crystal  symmetry  case  lab value  theory  remark  result
Sc2InY3Al6N12  P31m  -  -  DFT (PBE)  -  formation energy -1.14 eV per atom
AgNiAu2Sn2  Cmcm  -  -  PET-OMat-S (machine-learned potential)  -  elastic Debye temperature 149.1 K
TaVO5  Pmn2_1  -  TaVO5 (Pnma): volume = 16.19 Å³/atom (diffraction)  DFT (PBEsol)  -  volume 12.9 Å³ per atom
ThPd4Al8  C2/m  Ag substitutional on Pd, substitution level 1/8  -  PET-OMat-S (machine-learned potential)  -  substitution energy 1.65 eV
lithium metaborate (LiBO2)  P2_1/c  neutral B vacancy, 32 atoms/cell  -  DFT (PBE)  -  net spin moment of the cell 1 μB; largest spin moment on one atom 0.524 μB
In2Al2P3As  Pmm2  -  -  GFN1-xTB (tight binding)  -  bulk modulus 68 GPa
In5Ga3Se5S3  P1  neutral Se vacancy (site 4 of 5), 32 atoms/cell  -  PBE+D3(BJ)  -  mean outward shift of the defect site's first shell of neighbours 0.168 Å; largest shift of a host atom 0.823 Å
MnNi4  I4/mmm  -  -  PET-OMat-S (machine-learned potential)  -  lowest optical phonon at the zone centre (negative if imaginary) 127.7 cm⁻¹
Pt2Pd2GeSn  Pmmm  -  -  r2SCAN meta-GGA  -  lattice constant a 3.984 Å; lattice constant b 3.991 Å; lattice constant c 6.766 Å
(1 0 0) FeB-type hafnium monosilicide surface  Pnma  3.5 Å thick layer  -  PW91  doubtful: it includes the strain energy of another functional's geometry  surface energy 2.32 J/m²
(0 1 0) ordered BaSi1.5Ge0.5 surface  Imm2  4.7 Å thick layer  -  DFT (PBEsol)  -  work function 2.30 eV
(10-10) Ru3Co2NiAl6 surface  P-3m1  7.1 Å thick layer  -  DFT (PBEsol)  -  theoretical band gap 0.00 eV
Ga2Al2N3As  P3m1  neutral Ga-on-Al antisite (4-fold site), 32-site supercell, all Δμ = 0 relative to the elemental phases  -  DFT (PBEsol)  doubtful: it includes the strain energy of another functional's geometry  formation energy 1.53 eV
Li2BaTa2O7  I4/mmm  neutral Ta vacancy, 24-site supercell, all Δμ = 0 relative to the elemental phases  -  rSCAN  doubtful: it includes the strain energy of another functional's geometry  formation energy 18.77 eV
HfSiTe  P4/nmm  (100) surface, 7.3 Å film  -  DFT (PBE)  doubtful  density of states within about 0.2 eV of the Fermi level 0.405 states/eV per atom
GeSe2  Fdd2  Ga substituting for Ge (site 1 of 2), 1 in 12  -  PBE+D3(BJ)  doubtful: it includes the strain energy of another functional's geometry  substitution energy 0.52 eV
zinc silicon nitride (ZnSiN2)  P3m1  (11-20)-oriented surface, 6.1 Å thick layer  -  HSE06@PBE  -  theoretical band gap 2.75 eV
AlInO3  R3c  (11-20) surface, 7.8 Å film  -  DFT (PBE)  -  ionization energy 6.53 eV
MgZn3O4  Imm2  -  -  SevenNet-0 (machine-learned potential)  -  formation energy -1.72 eV per atom
Ti2N2O  Cmc2_1  -  -  MACE-MPA-0 (machine-learned potential)  -  bulk modulus 70 GPa
ordered Sb2S1.5Se1.5  Pm  neutral Se vacancy (site 6 of 6), 40 atoms/cell  Sb2S1.5Se1.5 (alloy, Pnma): band gap = 1.33 eV (nanostructure, optical absorption)  r2SCAN+D4  -  theoretical widest gap near the Fermi level 0.503 eV; theoretical gap between filled and empty levels 0.503 eV
PdTeSe  P3m1  P substitutional on Se, substitution level 1/9  -  DFT (PBE)  -  lattice constant a 3.952 Å; lattice constant c 4.968 Å; mean distance from the doped site to its 3 nearest neighbours 2.460 Å; change in volume per atom -0.936 %
TaN  P63/mmc  -  volume = 9.89 Å³/atom (diffraction)  PET-OMat-S (machine-learned potential)  -  volume 10.9 Å³ per atom
breithauptite (nickel antimonide)  P6_3/mmc  neutral Ni vacancy, 48 atoms/cell  -  DFT (PBEsol)  -  density of states within about 0.4 eV of the Fermi level 0.622 states/eV per atom
ordered NiSi0.25Ge0.75  Pm  -  -  r2SCAN meta-GGA  doubtful: it includes the strain energy of another functional's geometry  formation energy -0.31 eV per atom
ordered K0.75Li0.25  Fm-3m  -  -  DFT (PBEsol)  -  density of states within about 0.4 eV of the Fermi level 0.688 states/eV per atom; Drude plasma energy (mean over directions) 3.703 eV; resistivity times mean free path, ρλ (mean over directions) 23.54 10⁻¹⁶ Ω m²; energy of mixing from K and Li in the Im-3m structure 97.64 meV/atom
Mo2S2SeTe  P3m1  neutral Se-on-S antisite (site 1 of 2), under -3% of biaxial strain in the (0001) plane, 24-atom cell, from the pure elements  -  SevenNet-0+D3(BJ) (machine-learned potential)  -  formation energy 0.60 eV
molybdenum sulfide selenide (MoSeS)  -  2D form  -  HSE06@PBE  -  theoretical band gap 2.03 eV
iron trigallide (FeGa3)  P4_2/mnm  -  volume = 16.07 Å³/atom (diffraction)  DFT (PBEsol)  -  volume 15.6 Å³ per atom
δ-molybdenum mononitride  P6_3mc  neutral N vacancy (site 2 of 2), 32-atom supercell, Mo-rich conditions  -  DFT-LDA  -  formation energy 0.81 eV
LaB2C2  P4/mbm  -  -  DFT (PBEsol)  -  bulk modulus 173 GPa
NbWMo2S8  Pmm2  neutral S-on-Mo antisite (site 1 of 2), 24-site supercell, all Δμ = 0 relative to the elemental phases  -  PBE+D3(BJ)  -  formation energy 5.65 eV